Calculations on the (110) face of Ba2V2O7 (barium pyrovanadate) (space group C2/m) (6.2 Å thick film) with HSE yield an avg. NN distance r_NN of 1.837 angstrom, a film thickness measured between the outermost atomic centers of 4.522 angstrom and a closest atom–atom distance of 1.655 angstrom.
With HSE, we obtain for MgCa2Sr2(100) surface (space group I4/mmm) (4.2 Å thick film) (remark: doubtful: it includes the strain energy of another functional's geometry) a surface formation energy of 0.48 J m-2.
With DFT-LDA, we obtain for In2Te (space group P-3m1) (remark: doubtful) a near-Fermi-level density of states (DOS, window half-width ≈ 0.4 eV) of 0.287 states/eV per atom.
With optB86b-vdW+SOC, we obtain for NiCrSrP2(100) surface (space group I-4m2) (3.8 Å thick film) a calculated band gap of 0.00 eV.
Calculations on a neutral Al-on-As antisite (Al_As) in Al3AsSb2 (space group P6_3mc) (simulation box of 48 atoms) with DD-RSH-CAM (remark: doubtful) yield a total spin magnetic moment of the cell of 2 μ_B.
Calculations on SnInSe3(001) surface (space group P-1) (14.4 Å thick film) with GGA-PBEsol yield a surface formation energy of 0.40 J m-2.
Calculations on a Fe dopant on a B site (Fe_B) in chalcopyrite CuBS2 (1 in every 8 substituted) with HSE (remark: doubtful) yield a calculated largest eigenvalue gap in the neighborhood of the Fermi level of 1.417 eV. In the lab, undoped CuBS2 (I-42d) shows a band gap of 3.61 eV (powder, UV-Vis diffuse reflectance).
Calculations on Pd2Mo(10-11) surface (space group R-3m) (11.9 Å thick film) with r²SCAN yield a WF of 4.78 eV.